First-principles data

LuRhGe (space group Pnma) by r2SCAN+rVV10 → mean atomic volume 18 A^3/atom [experiment: volume 17.73 Å³/atom (diffraction)]
LiHgAsO4 (space group Pnma) by optB86b-vdW → mean atomic volume 13 A^3/atom
UIr2Ge2 (space group P4/nmm), no spin by r2SCAN meta-GGA → mean atomic volume 17 A^3/atom
Pd4Se (space group P-42_1c) by r2SCAN meta-GGA → mean atomic volume 16 A^3/atom
pyrite-type RuS2 (space group Pa-3) by r2SCAN+rVV10 → mean atomic volume 15 A^3/atom [experiment: volume 14.72 Å³/atom (diffraction)]
Zr8C4N3 (space group R-3m) by r2SCAN meta-GGA → mean atomic volume 13 A^3/atom
D88 Zr5Si3 by DFT-LDA → mean atomic volume 18 A^3/atom [experiment: volume 18.71 Å³/atom (diffraction)]
Zr3Ge2 (space group P4/mbm) by r2SCAN+rVV10 → mean atomic volume 19 A^3/atom
Nb2Ru5Si3 (space group R-3m) by r2SCAN meta-GGA → mean atomic volume 14 A^3/atom
Er2Au (space group Pnma) by r2SCAN meta-GGA → mean atomic volume 25 A^3/atom
Ni10SnP3 (space group P-3m1) by r2SCAN meta-GGA → mean atomic volume 11 A^3/atom [experiment: volume 11.68 Å³/atom (diffraction)]
Mg2HgS3 (space group Cmc2_1) by r2SCAN+rVV10 → mean atomic volume 23 A^3/atom
γ-Ge3N4 (space group Fd-3m) by r2SCAN meta-GGA → mean atomic volume 10 A^3/atom
KCu3Te2 (space group C2/m) by r2SCAN+rVV10 → mean atomic volume 23 A^3/atom [experiment: volume 23.66 Å³/atom (diffraction)]
LiVN2 (space group Pna21) by r2SCAN meta-GGA → mean atomic volume 11 A^3/atom
scheelite-type BaWO4 (space group I4_1/a) by r2SCAN meta-GGA → mean atomic volume 17 A^3/atom
CaLu2Te4 (space group P2/m) by r2SCAN meta-GGA → mean atomic volume 34 A^3/atom
TaGe (space group Immm) by r2SCAN meta-GGA → mean atomic volume 17 A^3/atom
Y5Pd2Te2 (space group Cmce) by r2SCAN meta-GGA → mean atomic volume 27 A^3/atom
ferroelectric orthorhombic HfO2 by r2SCAN+rVV10 → mean atomic volume 11 A^3/atom [experiment: HfO2 (P21/c): volume 11.53 Å³/atom (diffraction)]
Ca5Ga2As6 (space group Pbam) by r2SCAN+rVV10 → mean atomic volume 24 A^3/atom [experiment: volume 23.90 Å³/atom (diffraction)]
As2Te2S (space group R-3m) by r2SCAN+rVV10 → mean atomic volume 26 A^3/atom
Ti6B (space group P-31c), no spin by r2SCAN meta-GGA → mean atomic volume 16 A^3/atom
CrV3O6 (space group P1) by r2SCAN+U → mean atomic volume 10 A^3/atom